We ran r2SCAN, harmonic on B31 nickel monosilicide and found that its lowest optical phonon at Γ (negative if imaginary) by r2SCAN is 159 cm⁻¹, its highest phonon at Γ without the LO shift by r2SCAN is 413 cm⁻¹, its lowest phonon among the waves that double the cell (negative if imaginary) by r2SCAN is 112 cm⁻¹, its most imaginary phonon (negative, or 0 if there is none) by r2SCAN is 0 cm⁻¹, its top of the phonon spectrum by r2SCAN is 413 cm⁻¹ and its mean phonon frequency by r2SCAN is 264 cm⁻¹. In the lab, NiSi (Pnma) shows a highest zone-centre phonon of 398 cm⁻¹ (film, Raman scattering at room temperature). We ran r2SCAN+rVV10, harmonic on Sr(OH)2·H2O [Pc, no. 7] and found that its lowest optical phonon at Γ (negative if imaginary) by r2SCAN is 50 cm⁻¹, its highest phonon at Γ without the LO shift by r2SCAN is 3741 cm⁻¹, its lowest phonon among the waves that double the cell (negative if imaginary) by r2SCAN is 35 cm⁻¹, its most imaginary phonon (negative, or 0 if there is none) by r2SCAN is 0 cm⁻¹, its top of the phonon spectrum by r2SCAN is 3748 cm⁻¹ and its mean phonon frequency by r2SCAN is 968 cm⁻¹. We ran r2SCAN, harmonic on SrBa2I6 [P-3, no. 147] and found that its lowest optical phonon at Γ (negative if imaginary) by r2SCAN is 30 cm⁻¹, its highest phonon at Γ without the LO shift by r2SCAN is 112 cm⁻¹, its lowest phonon among the waves that double the cell (negative if imaginary) by r2SCAN is 27 cm⁻¹, its most imaginary phonon (negative, or 0 if there is none) by r2SCAN is 0 cm⁻¹, its top of the phonon spectrum by r2SCAN is 137 cm⁻¹ and its mean phonon frequency by r2SCAN is 70 cm⁻¹. We ran r2SCAN, harmonic on cesium periodate [I4_1/a, no. 88] and found that its lowest optical phonon at Γ (negative if imaginary) by r2SCAN is 37 cm⁻¹, its highest phonon at Γ without the LO shift by r2SCAN is 858 cm⁻¹, its lowest phonon among the waves that double the cell (negative if imaginary) by r2SCAN is 24 cm⁻¹, its most imaginary phonon (negative, or 0 if there is none) by r2SCAN is 0 cm⁻¹, its top of the phonon spectrum by r2SCAN is 881 cm⁻¹ and its mean phonon frequency by r2SCAN is 305 cm⁻¹. When CrLuCs2S4 [R-3m, no. 166] is calculated with harmonic phonons (r2SCAN+rVV10, with PBE+U's Born charges), the lowest optical phonon at Γ (negative if imaginary) by r2SCAN is 45 cm⁻¹, the highest phonon at Γ without the LO shift by r2SCAN is 320 cm⁻¹, the lowest phonon among the waves that double the cell (negative if imaginary) by r2SCAN is 24 cm⁻¹, the most imaginary phonon (negative, or 0 if there is none) by r2SCAN is 0 cm⁻¹, the top of the phonon spectrum by r2SCAN is 322 cm⁻¹ and the mean phonon frequency by r2SCAN is 174 cm⁻¹. We ran r2SCAN, harmonic on Pt2LaGeSi [P4/nmm, no. 129] and found that its lowest optical phonon at Γ (negative if imaginary) by r2SCAN is 40 cm⁻¹, its highest phonon at Γ without the LO shift by r2SCAN is 348 cm⁻¹, its lowest phonon among the waves that double the cell (negative if imaginary) by r2SCAN is -40 cm⁻¹, its most imaginary phonon (negative, or 0 if there is none) by r2SCAN is -40 cm⁻¹ and its top of the phonon spectrum by r2SCAN is 350 cm⁻¹. When calcium fluoroberyllate [I4_1/a, no. 88] is calculated with r2SCAN, harmonic, the lowest optical phonon at Γ (negative if imaginary) by r2SCAN is 141 cm⁻¹, the highest phonon at Γ without the LO shift by r2SCAN is 790 cm⁻¹, the lowest phonon among the waves that double the cell (negative if imaginary) by r2SCAN is 101 cm⁻¹, the most imaginary phonon (negative, or 0 if there is none) by r2SCAN is 0 cm⁻¹, the top of the phonon spectrum by r2SCAN is 911 cm⁻¹ and the mean phonon frequency by r2SCAN is 362 cm⁻¹. We ran r2SCAN, harmonic on AlPtSc [P-62m, no. 189] and found that its lowest optical phonon at Γ (negative if imaginary) by r2SCAN is 81 cm⁻¹, its highest phonon at Γ without the LO shift by r2SCAN is 359 cm⁻¹, its lowest phonon among the waves that double the cell (negative if imaginary) by r2SCAN is 43 cm⁻¹, its most imaginary phonon (negative, or 0 if there is none) by r2SCAN is 0 cm⁻¹, its top of the phonon spectrum by r2SCAN is 359 cm⁻¹ and its mean phonon frequency by r2SCAN is 184 cm⁻¹.